DFT results

formula  symmetry  system  method  remark  result  experiment
hcp Cu(0001) surface  -  film 8.3 angstroms in thickness  PBEsol  doubtful  mean nearest-neighbor separation 2.509 angstrom  -
alpha-BeBr₂  -  -  r²SCAN+D3(BJ)  -  atomic volume 26.4 Å³/atom  volume = 26.77 Å³/atom (diffraction)
Mg₆S₅Se  #157  -  PBEsol  -  enthalpy of formation -1.39 eV/atom  -
CuLuS₃Sr  #63  neutral missing Cu atom (v_Cu), 36-atom cell, μ_i = μ_i(pure element)  WC  doubtful: it includes the strain energy of another functional's geometry  E_form 1.11 eV  -
MoN₂Ta  #164  -  PBE  without LO-TO splitting  ω_max(Γ) 576 cm⁻¹  -
Li16TaNbP8O  R3  neutral Li vacancy (site 3 of 8), 27-atom cell, from the pure elements  PET-OMat-S+D3(BJ) (machine-learned potential)  -  E_form 2.23 eV  -
Au₂O₄Sr  #88  neutral missing Au atom (v_Au), periodic cell with 28 atoms  PBEsol  -  average outward displacement of the defect's nearest neighbors 0.178 angstrom; largest displacement of a host atom 0.270 angstrom  -
GaInSe₂  #12  -  PBE+D3(BJ)  -  wavenumber of the lowest-lying optical phonon at the Brillouin zone centre (negative if imaginary) 37.42 cm⁻¹  -
AsGa₂P  #8  S-for-P substitution (S_P) (site 2 of 2), S doping level: 12.5%  PBE  -  a 13.25 angstrom; b 3.992 angstrom; length of lattice vector c 6.923 angstrom; average nearest-neighbor distance at the 4-coordinate dopant site 2.495 angstrom; volume change per atom 1.344 %  -
CoCuSi2  Pmn21  (010) surface, 10.4 Å film  PBE  -  density of states N(E) averaged over approximately E_F ± 0.2 eV 0.425 states/eV per atom  -
HgMgSeTe  #156  -  HSEsol  -  calculated lowest direct band-gap energy E_dir 0.623 eV  -
Fe2Ni  P-3m1  Co substituting for Ni, 1 in 9  PBEsol  -  ΔE_sub -0.13 eV  -
Hf₂O₈SnTi  #3  -  PBE  -  atomic volume 13.7 Å³/atom  -
wurtzite GaP(10-10) surface  -  film 10.1 angstroms in thickness  HSE06@PBE  -  calculated lowest direct band-gap energy E_dir 2.296 eV  GaP (P63mc): band gap = 2.19 eV (nanostructure, film, 10 K, photoluminescence excitation)
GeO₈Si₃  #5  neutral antisite Ge on the Si sublattice (Ge_Si) (site 1 of 2), 24-atom cell, μ_i = μ_i(pure element)  PBEsol  doubtful: it includes the strain energy of another functional's geometry  E_form 3.60 eV  -
C  -  O at a substitutional site (O_C) in a sheet, 1 out of 32  HSE03  -  EA 3.46 eV  -